PbCu2BeTe4 in No. 82; DFT-r2SCAN; calculated energy gap 0.00 eV
CuBa2O3 in No. 71, under biaxial strain of +3.6% in the (001) plane; SCAN; atomic volume 17.7 Å3/atom
A15 Mo3Pt in Pm-3n; HISS (remark: doubtful); electronic density of states near the Fermi level (within about 0.2 eV) 0.701 states/eV per atom
Lu2NbVO8 in I-4m2; DFT-HSE06; ρ 6.361 g/cc; mean nearest-neighbour (NN) spacing 1.848 Å; lattice parameter a 7.112 Å; unit cell dimension c 6.418 Å; ⟨d⟩ from the Lu site to its 8 NNs 2.362 Å
Ag4Au4Pt in No. 139; EAM (force field); lowest q = 0 optical phonon frequency ν_opt (minus sign if imaginary) 72.08 cm-1
cubic perovskite PbBaO3; DFT-PBEsol; atomic volume 15.7 Å3/atom [observed: PbBaO3 (C2/m): volume 15.47 Å³/atom (diffraction)]
SnGeSi4N8 in No. 6, uniaxially strained by +1% along [100], zero transverse strain; DFT-PBEsol; energy relative to the unstrained structure 0.835 meV/atom; uniaxial normal stress (compression negative) 2.548 GPa
HfTi3Si2C6 in P3m1, +2.4% uniaxial strain along [11-20], other dimensions held; DFT-PBEsol (remark: doubtful); m_h* (harmonic average over directions) 2.562 m₀
GaIn2B2N5 in No. 160; PET-OMat-S (machine-learned potential); lowest q = 0 optical phonon frequency ν_opt (minus sign if imaginary) -41.46 cm-1
Ga3Co2 in No. 164; OFR2; atomic volume 13.2 Å3/atom
AlRhZr in No. 189; DFT-PBEsol; atomic volume 16.8 Å3/atom
Nb4TaC5 in I4/m, on the lattice of Hf4TaC5; AM05; electronic density of states near the Fermi level (within about 0.2 eV) 0.402 states/eV per atom
PtSbSe in No. 31; DFT-r2SCAN; shear sound speed (polycrystalline) 1.802 km/s; Debye temperature derived from elastic moduli 213.8 K
Al2AuPd in No. 164, at the lattice parameters of PdAuIn2; MACE-MPA-0 (machine-learned potential); B_0 26 GPa
Nb3Ni2 in P63/mmc, +1.12% shear strain between [11-20] and [0001]; DFT-PBEsol; electronic density of states near the Fermi level (within about 0.2 eV) 1.258 states/eV per atom; energy relative to the unstrained structure 0.466 meV/atom; tangential stress 0.818 GPa
AlNiCoNb in No. 216, under biaxial strain of -0.5% in the (001) plane; DFT-PBEsol; ρ 7.688 g/cc; mean nearest-neighbour (NN) spacing 2.554 Å; smallest first-neighbour distance of nickel 2.554 Å; longest Ni–neighbour distance in the first coordination sphere 2.554 Å; lattice strain perpendicular to the (001) planes 0.821 %